[r²SCAN+rVV10] AlCr₂MoC₂ [P6₃/mmc, no. 194]: volume = 11.4 Å³ per atom
[LDA] SnCdGePAs [P1, no. 1] (remark: without LO-TO splitting): highest zone-center phonon frequency = 332 cm⁻¹
[HISS] α-nickel molybdate [C2/m, no. 12]: hole mass (harmonic mean over directions) = 1.569 m_e, largest spin moment on one atom = 1.770 μB [measured: ordered moment 1.62 μB (for Ni, 1.5 K, neutron powder diffraction)]
[HSE06] Bi₃Ca₈PO₂ [Amm2, no. 38]: formation energy = -1.65 eV per atom
[r2SCAN] TlSe-type GaInSe₂ [I4/mcm, no. 140], +2.4% biaxial strain in the (001) plane (remark: doubtful: the gap is so narrow that the bands may be crossed or inverted): calculated band gap = 0.04 eV
[MS2] Zr₃Al₄C₆ [R3̄m, no. 166]: density of states within about 0.4 eV of the Fermi level = 0.156 states/eV per atom
[PBEsol] Mo₄Al₂Nb₃ [P3̄m1, no. 164]: elastic constant C33 = 335.8 GPa, elastic constant C44 = 65.66 GPa, Poisson's ratio (Hill average) = 0.337, longitudinal speed of sound in a polycrystal = 5.934 km/s, transverse speed of sound in a polycrystal = 2.944 km/s, elastic Debye temperature = 390.2 K
[PET-MAD-S 1.6 (machine-learned potential)] SnZnBr₆ [R3̄, no. 148]: elastic constant C44 = 15.10 GPa, Poisson's ratio (Hill average) = 0.288, longitudinal speed of sound in a polycrystal = 3.131 km/s, transverse speed of sound in a polycrystal = 1.708 km/s, elastic Debye temperature = 187.2 K
[r2SCAN] PdS (palladium sulfide) [P6₃/mmc, no. 194]: volume = 16.2 Å³ per atom [measured: PdS (P42/m): volume 17.07 Å³/atom (diffraction)]
[vdW-DF2] LaCa₃Te₄ [Cmmm, no. 65] (remark: doubtful: it includes the strain energy of another functional's geometry): formation energy = -1.68 eV per atom
[PBEsol] In₂Zn₅Se₈ [I4̄m2, no. 119]: volume = 24.3 Å³ per atom
[PET-OMat-S (machine-learned potential)] Sn₂PbSe₂Te [Cmc2₁, no. 36]: formation energy = -0.41 eV per atom
[HSE06+D3] Sr₂TeI₂ [R3̄m, no. 166]: elastic constant C33 = 14.43 GPa, elastic constant C44 = 4.19 GPa, Poisson's ratio (Hill average) = 0.266
[rVV10] C₁₈H₁₂F₄ [P1̄, no. 2], +2% uniaxial strain along [010] (remark: doubtful): hole mass (harmonic mean over directions) = 0.566 m_e
[PBEsol+DMFT] C₁₂H₁₂Cl₄N₂Ni [P1̄, no. 2]: largest lasting moment of a d shell in the paramagnet = 1.518 μB, largest instantaneous moment of a d shell = 1.612 μB
[PET-OMAD-S (machine-learned potential)] AgCs₂SiBr₅Cl [I4mm, no. 107]: shear modulus (Hill average) = 12.10 GPa, Young's modulus (Hill average) = 31.81 GPa, elastic constant C11 = 45.36 GPa, elastic constant C12 = 25.30 GPa, elastic constant C13 = 19.57 GPa, elastic constant C33 = 39.31 GPa